Computed values

Calculations on W3Si2Ge4 (C2) with SG4 yield a theoretical electronic band gap of 0.00 eV. Calculations on Pb3 Se4 (Pbam) with DFT (LDA) yield an isotropic shear modulus μ (Hill approximation) of 18.32 GPa, a modulus of elasticity (Hill average) of 45.47 GPa, a Poisson's ratio (Voigt–Reuss–Hill average) of 0.241, an aggregate compressional wave velocity V<sub>P</sub> of 2.560 km/s, a speed of sound (shear waves, polycrystal) of 1.495 km/s and a Debye temperature from elastic wave velocities of 164.3 K. Calculations on C1 Y3 (R-3c) with DFT-r2SCAN (remark: doubtful) yield a basal-plane resistivity due to electron-phonon scattering at 300 K of 264.2 μΩ-cm, a c-axis electron-phonon resistivity at 300 K of 289.7 μΩ-cm, a λ<sub>e</sub>-ph of 1.024 and an average distance an electron travels between collisions at 300 K of 0.852 nm. Calculations on As3 Ga4 In1 N2 (R3m) (at 6 GPa) with PET-OMAD-S (machine-learned potential) yield a lowest ω<sub>opt</sub>(Γ) (< 0 if imaginary) of 28.04 cm^-1. Calculations on Hg4 Mg1 Se1 Te5 Zn1 (Cm) with DFT (LDA) (remark: doubtful: it includes the strain energy of another functional's geometry) yield a heat of formation of -0.25 eV atom⁻¹. Calculations on PtSbTe (Pmn21) with DFT-HSE06 yield a theoretical electronic band gap of 0.00 eV. With optPBE-vdW, we obtain for boron monoselenide (BSe) (P-3m1) a mean atomic volume of 17.1 Å³ per atom. Calculations on AuInSn (P63mc) with mBEEF (remark: doubtful: it includes the strain energy of another functional's geometry) yield a heat of formation of -0.22 eV atom⁻¹. With PET-OMat-S (machine-learned potential), we obtain for BaCu3O4 (Cmmm) (+3% biaxial strain in the (010) plane) a strain energy of 11.61 meV atom⁻¹ and an average of the two in-plane principal stresses (tension taken as positive) of 3.872 GPa. When CdP2 (P43212) is measured, the highest zone-centre phonon is 465.7 cm⁻¹ (single crystal, infrared reflectance). Calculations on CdP2 (I4122) with PET-OMAD-S (machine-learned potential) (remark: without LO-TO splitting) yield an ω<sub>max</sub>(Γ) of 447 cm^-1. With rSCAN, we obtain for O1 P1 Ti1 Y1 (P4/nmm) a theoretical electronic band gap of 0.00 eV. With DFT-r2SCAN, we obtain for Al2 Ti1 V1 (P4/mmm) a product of resistivity and electron mean free path in the ab plane of 10.97 10⁻¹⁶ Ω m² and a (ρλ)_c of 11.36 10⁻¹⁶ Ω m². Calculations on KNbO3 (P4mm) (-1% uniaxial strain along [001]) with SevenNet-l3i5 (machine-learned potential) yield a strain energy of 0.372 meV atom⁻¹ and a σ<sub>uniaxial</sub> (tensile > 0) of -0.906 GPa. With TASK, we obtain for B2 Cd1 O6 Si1 (R-3) a harmonic mean of the directional hole effective masses of 1.620 mₑ. Calculations on As2 B7 Sb5 (R3m) with DFT-PBEsol (remark: doubtful) yield a static dielectric constant ε<sub>0</sub> of 11.6. With r²SCAN+rVV10, we obtain for O6 Pb1 Sn1 Sr2 (P2<sub>1</sub>/c) (at 12 GPa) a mean atomic volume of 12.9 Å³ per atom.